First-principles data

When ScInN2 (P3m1) is calculated with GW (G₀W₀@PBE), the calculated electronic band gap is 2.0 eV. When PtNi3Ge2Si2 (Pm) is calculated with PBE, the density of electronic states g(E) within roughly 0.2 eV on either side of the Fermi level is 0.310 states/eV per atom. Experimentally, Mg (P63/mmc) has a volume of 23.79 Å³/atom (diffraction). We ran PET-OMat-S (machine-learned potential) on magnesium (Mg) (C2/m) and found that its volume is 23 Å³ per atom. We ran GFN1-xTB (tight binding) on ordered In0.75Ga0.25N (Cm) and found that its volume is 16 Å³ per atom. When ordered RbCuCl1.5Br1.5 (Cm) (cell parameters taken from Cs2Cu2Cl3Br3) is calculated with SCAN, the magnetic moment per atom is 0.2 μB per atom. When LaY2LuO6 (P3m1) (under uniaxial strain of +1.5% in the [0001] direction) is calculated with LAK, the calculated lowest direct bandgap is 4.791 eV. We ran optB88-vdW on PtPdCo2Si4 (Pm) (-3% uniaxial strain along [010]) (remark: doubtful: it includes the strain energy of another functional's geometry) and found that its energy relative to the unstrained structure is 6.208 meV/atom. When a 2D sheet of ordered Ga2Se0.5S2.5 is calculated with PBEsol0, the ionization potential is 6.9 eV. We ran PBEsol on Sn3Si2GeS12 (P2) (at 2.5 GPa) (remark: doubtful) and found that its harmonic mean of the directional hole effective masses is 0.967 m_0. We ran PET-OMat-S+D3(BJ) (machine-learned potential) on In5GaPAs5 (P3m1) and found that its heat of formation is -0.2 eV per atom. When α-Zr (P63/mmc) (+2% biaxial strain in the (10-10) plane) is calculated with LDA, the density of electronic states g(E) within roughly 0.2 eV on either side of the Fermi level is 1.141 states/eV per atom and the ⟨v_F⟩ is 3.125 10⁵ m/s. When BaSnTi2O6 (I4mm) is calculated with PBE (remark: doubtful), the m_e* is 1.09 m_0. We ran PBE+D3(BJ) on ordered In0.5Ga0.5S (R3m) (cell parameters taken from InGaSe2) (remark: without LO-TO splitting) and found that its highest phonon wavenumber at q = 0 (without LO–TO splitting) is 295 cm⁻¹. We ran PBE on SrCaHf2O6 (P4/mmm) (remark: doubtful) and found that its harmonic mean of the directional hole effective masses is 1.287 m_0. We ran PET-OMAD-S (machine-learned potential) on ScInAlN3 (P3m1) (+1% biaxial strain in the (0001) plane) and found that its energy relative to the unstrained structure is 3.068 meV/atom and its avg. in-plane stress (+ = tension) is 4.524 GPa. As measured, YAl3 (P63/mmc) has a formation enthalpy of -185.6 kJ/mol (Calvet calorimetry). We ran LDA on L12 yttrium trialuminide and found that its heat of formation is -0.5 eV per atom.